Simulation summary

[DFT (PBEsol)] CsC4N3 (#2) (remark: doubtful: two programs disagree under PBEsol): cell volume per atom = 24 Å³/atom
[TPSS] HfIn3N4 (Pm-3m), -0.8% biaxial strain in the (110) plane: density of states N(E) averaged over approximately EF ± 0.2 eV = 0.266 states/eV per atom, E(ε) − E(0) = 1.608 meV atom⁻¹, ⟨σ∥⟩ (tension positive) = -2.082 GPa
[vdW-DF2] LaPtAs (lanthanum platinum arsenide) (#187): ρ0λ averaged over transport directions = 48.25 10⁻¹⁶ Ω m², ρλ perpendicular to the c-axis = 49.45 10⁻¹⁶ Ω m², ρ0λ along c = 46.03 10⁻¹⁶ Ω m², isotropic Poisson ratio (VRH) = 0.363, polycrystalline longitudinal sound velocity = 3.553 km s⁻¹, transverse elastic wave velocity in the polycrystal = 1.647 km s⁻¹
[DFT (r2SCAN)] thortveitite-type dizinc pyrophosphate: cell volume per atom = 11 Å³/atom [measured: Zn2P2O7 (C2/c): volume 10.96 Å³/atom (diffraction)]
[hybrid DFT (HSE06)] ordered Mg0.2Hg0.8S0.2Te0.8 (#44), uniaxial ε_[001] = -3%, ε⊥ = 0: theoretical Eg (direct) = 0.406 eV, E(ε) − E(0) = 4.920 meV atom⁻¹, stress along the uniaxial loading direction (positive for tension) = -1.630 GPa
[HISS] In5P2Bi3 (#119): theoretical energy band gap = 0.0 eV
[HSE06+D3(BJ)] ordered In0.5Ga0.5S0.75Se0.25 (#160): bulk modulus = 37 GPa
[PBEsol on HSE06 bands + spin-orbit coupling] ordered Sn0.5Ge0.25Si0.25 (#115), P = 8 GPa: c-axis electron mobility at room temperature = 2070 cm²/(V s)